Computed values

Crystal, Space group, System, Method, Remark, Result, experimental value
monoclinic bismuth sodium titanate, "C2/m, no. 12", +2% biaxial strain in the (100) plane, r²SCAN, -, strain-induced change in total energy 5.404 meV atom⁻¹; mean in-plane stress σ_∥ (positive = tensile) 2.988 GPa, -
tetragonal aluminium vanadate, "I-4m2, no. 119", -, GW (G0W0@PBE), -, calculated E_g (direct) 1.870 eV, -
monoclinic Mg₂GeSiN₄, "P2₁, no. 4", -, PET-OMat-S (machine-learned potential), -, Hill shear modulus 95.68 GPa; Young's modulus E in the Hill approximation 238.4 GPa; Poisson's ratio (Voigt–Reuss–Hill average) 0.246; v_L (polycrystal) 8.732 km s⁻¹; transverse wave speed c_T in a polycrystalline solid 5.068 km s⁻¹; θ_D from elastic constants 743.0 K, -
monoclinic Ge₄SSe₃, "P2₁, no. 4", "+2.4% uniaxial strain along [010], other dimensions held", HSE06@PBE, -, calculated E_g (direct) 1.614 eV, -
SnGe3O8, Immm, -0.8% uniaxial strain along [010], PBE+D3(BJ), -, hole conductivity effective mass (directional harmonic mean) 1.350 mₑ, -
orthorhombic Pd₃Nb₂S₈, "Pbam, no. 55", -, GGA-PBE, -, volume per atom 21.5 Å³/atom, -
monoclinic InGaAl₅As₇, "Cm, no. 8", -1% uniaxial strain along [010], GGA-PBE, -, m_e* 0.08 mₑ, -
trigonal CaBe₂CS, "P3m1, no. 156", -, GGA-PBE, without LO-TO splitting, highest optical phonon frequency at Γ 840 cm⁻¹, -
TaNi3, Pmmn, -, MACE-MPA-0 (machine-learned potential), -, volume per atom 12.4 Å³/atom, volume = 12.34 Å³/atom (diffraction)
Al4C2Si, R3m, -, LDA, -, volume per atom 13.5 Å³/atom, -
monoclinic Hf₃Ti₂MoN₆, "Pm, no. 6", -, WC, -, density of states within about 0.4 eV of the Fermi energy 0.370 states/eV per atom, -
Ga2AlN3, P63mc, -, GGA-PBEsol, -, E_f -0.90 eV per atom, -